Crystal, Space group, System, expt., Theory, Calculated band gap [eV]
BPS4, I222, +3.6% biaxial strain in the (001) plane, "unstrained BPS4 (alloy, Ibam): band gap = 3.3 eV (UV-vis-NIR spectroscopy)", HSE06@PBE, 3.1
NiCoSi4, I41/amd, -, -, LDA, 0.0
Al8AsP3Sb4, R3m, +1% uniaxial strain along [11-20], -, HSE06@PBE, 1.0
Nb2C, Pnma, "(001) biaxial strain, ε∥ = +2.25%, ε⊥ = 0", "unstrained NbC0.5 (alloy, orthorhombic): band gap = 0 eV (a metal, no gap)", PBEsol, 0.0
VWO5, I4mm, on the lattice of IrWO5, -, LAK, 0.0
Nb2LaCsO7, P4/mmm, uniaxial [100] strain of +1%, -, HSE06@PBE, 3.5
SbGaS2Te, Imm2, -, -, PBE0, 1.0
Li4SiO4, Cmcm, lattice parameters set to Li4GeO4 values, -, vdW-DF-cx, 5.0
beta-quartz SiO2, -, "(10-10) biaxial strain, ε∥ = +2%, ε⊥ = 0", "unstrained SiO2 (amorphous, fused silica): band gap = 9.0 eV (298 K)", HSE06@PBE, 7.3
TiZrBa2Se6, P-3m1, at 3 gigapascals, -, PBE, 0.0
Ni9Al3C, P4/mmm, +2.4% biaxial strain in the (001) plane, -, WC, 0.0
ZrPtSi, F-43m, -, -, HSE06, 1.9